Simulation summary

Compound & Symmetry & Case & Theory & Remark & Highest optical phonon frequency at Γ [cm⁻¹] & observed \\
\hline
trigonal Co$_2$Rh & P$\bar{3}$m1 & - & GGA-PBEsol & without LO-TO splitting & 291 & - \\
trigonal Hg$_3$S$_2$Se & P$\bar{3}$m1 & on the lattice of Pb3S2Se & PET-OMAD-S (machine-learned potential) & without LO-TO splitting & 115 & - \\
4H-Cu & P6$_3$/mmc & - & PET-OMat-S (machine-learned potential) & without LO-TO splitting & 246 & - \\
tetragonal Hf$_2$LaKO$_6$ & I$\bar{4}$2m & -1.5% uniaxial strain along [001] & MACE-MPA-0+D3(BJ) (machine-learned potential) & without LO-TO splitting & 791 & - \\
cubic perovskite TiMgO$_3$ & - & at 8 GPa & BLYP & without LO-TO splitting & 667 & TiMgO3 (R-3) at ambient pressure: highest zone-centre phonon 714 cm⁻¹ (powder, 293 K, Raman spectroscopy) \\
tetragonal Ti$_2$CO$_2$ & I$\bar{4}$m2 & at 8 GPa & BLYP & without LO-TO splitting & 725 & - \\
trigonal Cu$_2$AgAl & P$\bar{3}$m1 & - & EAM (force field) & without LO-TO splitting & 265 & - \\
2H-Si$_{0.5}$Ge$_{0.5}$ & - & - & GGA-PBE & without LO-TO splitting & 398 & Si0.5Ge0.5 (diamond-type random alloy, Fd-3m): highest zone-centre phonon 490 cm⁻¹ (film, 300 K, Raman scattering) \\